Simulation summary

HfFeB4 (space group #65)
functional: PBEsol
computed VBM–CBM gap: 0.00 eV

Mg2NiBr6 (space group #12), ultrathin sheet, 1 layer
functional: r2SCAN+D3(BJ)
computed VBM–CBM gap: 2.14 eV

CoCu3Al (space group #107)
functional: PBEsol
computed VBM–CBM gap: 0.00 eV

WTe2 (space group #187), ultrathin sheet, 2 layers
functional: r²SCAN
computed VBM–CBM gap: 1.13 eV
observed: WTe2 (1T' monolayer, Pmn21): band gap 0.06 eV (monolayer, film, doped, ARPES)

VN (space group #109), (110)-oriented surface, 5.6 Å film
functional: HSE06
computed VBM–CBM gap: 0.89 eV
observed: bulk VN (NaCl type, Fm-3m): band gap 0 eV (a metal, no gap)

Ni4GeSi3 (space group #31)
functional: LDA
computed VBM–CBM gap: 0.00 eV

AgPd5InSb (space group #107)
functional: optB88-vdW
computed VBM–CBM gap: 0.00 eV

Hf3Ag (space group Pm-3n)
functional: HSE06
computed VBM–CBM gap: 0.00 eV

NbNiAs (space group #62), (001)-oriented surface, 3.6 Å film
functional: HSE06
computed VBM–CBM gap: 0.00 eV

La2AsSb (space group #194), (11-20)-oriented surface, 11.0 Å film
functional: HISS
remark: doubtful: the gap is so narrow that the bands may be crossed or inverted
computed VBM–CBM gap: 0.12 eV

Ba3Ag5, thin film exposing the (110) face, about 9 Å thick
functional: AM05
computed VBM–CBM gap: 0.00 eV

TiRuIrAl, (110) film, about 11 Å thick, with In for the outermost Al
functional: HSE06
computed VBM–CBM gap: 0.00 eV

Y3ScAg2 (space group #123), (110)-oriented surface, 5.0 Å film
functional: HSE03
computed VBM–CBM gap: 0.00 eV

Pb4SnSe4Te (space group #8)
functional: r²SCAN
computed VBM–CBM gap: 0.53 eV
observed: Pb4SnSe4Te (alloy, Fm-3m): band gap 0.14 eV (300 K, handbook value)

HfCrFeAl (space group F-43m)
functional: PBEsol
remark: doubtful: the gap is so narrow that the bands may be crossed or inverted
computed VBM–CBM gap: 0.09 eV

InGa2P3 (space group #12), (100)-oriented surface, 11.9 Å film
functional: r2SCAN+D3(BJ)
computed VBM–CBM gap: 0.73 eV